Y2Fe14B in P4_2/mnm, No. 136 was studied in r2SCAN+D3, where its lattice parameter a equals 8.696 Å and its length of lattice vector c equals 11.930 Å. Measurements on it find a = 8.77, c = 12.04 Å (tetragonal R2Fe14B).
Within revPBE+D3, scheelite-type calcium molybdate in I4_1/a, No. 88 is found to have an incompressibility of 76 GPa. As measured, it has a bulk modulus of 83 GPa.
rock salt sodium chloride in Fm-3m, No. 225 was studied in r2SCAN0, where its C33 equals 59.1 GPa, its C44 equals 13.9 GPa and its C66 equals 13.9 GPa. In the lab, NaCl (Fm-3m) shows a C44 of 12.6 GPa (rocksalt, single crystal, adiabatic) and a C66 of 12.8 GPa (single crystal).
cubic potassium tantalate was studied in optB86b-vdW (remark: the highest polar mode's), where its ωTO(Γ) equals 528 cm^-1.
Within BEEF-vdW, marcasite-type ruthenium diantimonide is found to have a lattice parameter a of 6.054 Å, a b-axis lattice constant of 6.797 Å and a length of lattice vector c of 3.244 Å. Experimentally, it has a = 5.951, b = 6.674, c = 3.179 Å (diffraction, on the paper's own axes).
RbPb2Cl5 in P2_1/c, No. 14 was studied in DFT-PBEsol, where its lattice parameter a equals 8.924 Å, its b-axis lattice constant equals 7.919 Å and its length of lattice vector c equals 12.491 Å.
KInSe2 in C2/c, No. 15 was studied in DFT-HSE06, where its formation energy per atom equals -1.05 eV/atom.
Within DFT-PBEsol, trinickel tetrasulfide (Ni3S4) in Fd-3m, No. 227 is found to have a lattice parameter a of 9.311 Å. In the lab, it shows a = 9.48 Å.
CoTiO3 in R-3 (on the r2SCAN+D4 structure) was studied in DFT-HSE06 (remark: on the structure from r²SCAN+D4, of the electrons alone, at long wavelengths), where its n equals 2.29 and its linear birefringence equals 0.176.
Within RPBE, chromium(III) sulfate (Cr2(SO4)3) in R-3, No. 148 is found to have a V/N of 13.4 Å3/atom. In the lab, it shows a volume of 12.30 Å³/atom (diffraction).
Within rev-vdW-DF2, palladium thiophosphate (Pd3P2S8) in P-3m1, No. 164 is found to have a calculated band gap of 1.43 eV. Experimentally, it has an optical gap of 2.0 eV (roughly, at 300 K, from a Tauc plot of transmittance, on an exfoliated single crystal).
Within rVV10, Ni2MnIn in Fm-3m is found to have a formation energy per atom of -0.04 eV/atom. As measured, it has a formation enthalpy of -97.99 kJ/mol (298 K, direct reaction calorimetry).
pyrochlore-type lanthanum zirconate was studied in PBE+D3, where its G_iso equals 85.3 GPa, its effective isotropic Young modulus Y equals 218 GPa, its polycrystalline Poisson's ratio ν equals 0.277, its C11 equals 270 GPa, its C12 equals 109 GPa and its C13 equals 109 GPa. Measurements on La2Zr2O7 (Fd-3m) find a shear modulus of 94.2 GPa (pyrochlore, ceramic, 298 K, fully dense value, ultrasonic pulse-echo), a Young's modulus of 204.6 GPa (polycrystal, 98.75% dense, ultrasonic reflection) and a Poisson's ratio of 0.268 (pyrochlore, 298 K, ultrasonic pulse-echo).
Within BEEF-vdW, Fe4O5 in Cmcm is found to have a V/N of 10.1 Å3/atom. In the lab, it shows a volume of 9.94 Å³/atom (diffraction).
CaSnO3 in Pnma was studied in r2SCAN0, where its lattice parameter a equals 5.638 Å, its b-axis lattice constant equals 7.841 Å and its length of lattice vector c equals 5.481 Å. In the lab, it shows a = 3.93 Å (perovskite, cubic perovskite cell, on the paper's own axes).
Within PBE0, CdCl2-type NiCl2 in R-3m is found to have a V/N of 23.3 Å3/atom. Measurements on NiCl2 (R-3m) find a volume of 20.31 Å³/atom (diffraction).
diamond (carbon) was studied in RPBE, where its top Γ-point phonon frequency ν_max with the long-range dipole-dipole (LO-TO) correction equals 1278 cm^-1. Experimentally, it has a zone-centre LO phonon of 39.9 THz (diamond, 300 K, TO and LO degenerate at zone centre, Raman spectroscopy).
Within r2SCAN0, NZP-type RbTi2(PO4)3 is found to have a calculated band gap of 5.63 eV.
Within PET-OMat, harmonic, on a structure that the potential relaxed and DFT didn't, ceria (CeO2) in Fm-3m (remark: without LO-TO splitting) is found to have a highest Γ-point phonon frequency of 417 cm^-1. Experimentally, it has a highest zone-centre phonon of 465 cm⁻¹ (fluorite).
Within HSEsol, zirconium trisulfide (ZrS3) in P2_1/m, No. 11 is found to have a calculated band gap of 1.84 eV. Experiment gives ZrS3 (P21/m) an optical gap of 2.0 eV (rounded literature value).
δ-vanadium nitride was studied in DFT-HSE06, where its Debye temp. equals 908 K. Experimentally, VN (Fm-3m) has a Debye temperature of 420 K (B1, calorimetric, computed per mole of metal atoms, not per mole of all atoms, low-temperature specific heat).
Within BEEF-vdW, LuNi in Pnma is found to have a formation energy per atom of -0.50 eV/atom. Measurements on it find a formation enthalpy of -94.59 kJ/mol (powder, high-temperature direct synthesis calorimetry).
GdScS3 in Pnma, No. 62 was studied in HSEsol (remark: in its own antiferromagnetic order), where its magnetic moment equals 0.00 μB per atom.
Heusler Co2TiAl in Fm-3m, No. 225 was studied in r2SCAN+rVV10, where its V/N equals 12.2 Å3/atom.
C15 HoPt2 was studied in r2SCAN+D4, where its formation energy per atom equals -1.20 eV/atom.
calcium hexaboride (CaB6) in Pm-3m, No. 221 was studied in HSE06+D3, where its formation energy per atom equals -0.45 eV/atom. As measured, it has a formation enthalpy of -28.6 kcal/mol (298 K).
Within G0W0@r2SCAN, Na2Zn3(SeO3)4 in C2/c, No. 15 (r²SCAN-relaxed geometry) is found to have a calculated band gap of 6.35 eV.
CeRu4Sb12 in Im-3, No. 204 was studied in rVV10, where its magnetic moment equals 0.00 μB per atom.
beta-lead fluoride was studied in r2SCAN+D3, where its top Γ-point phonon frequency ν_max with the long-range dipole-dipole (LO-TO) correction equals 331 cm^-1 and its ωLO(Γ) equals 331 cm^-1. When PbF2 (Fm-3m) is measured, the zone-centre LO phonon is 337 cm⁻¹ (fluorite, single crystal, 295 K).
Within r2SCAN+D3, potassium ferrite (KFeO2) in Pbca, No. 61 is found to have a formation energy per atom of -1.83 eV/atom. Measurements on it find a formation enthalpy of -691 kJ/mol, or -1.79 eV/atom (298 K, thermochemical tables).
Within r2SCANh, haydeeite (Cu3Mg(OH)6Cl2) is found to have a calculated band gap of 2.91 eV.
rutile-type chromium dioxide was studied in DFT-PBE, where its V/N equals 9.6 Å3/atom. Experimentally, CrO2 (P42/mnm) has a volume of 9.50 Å³/atom (diffraction).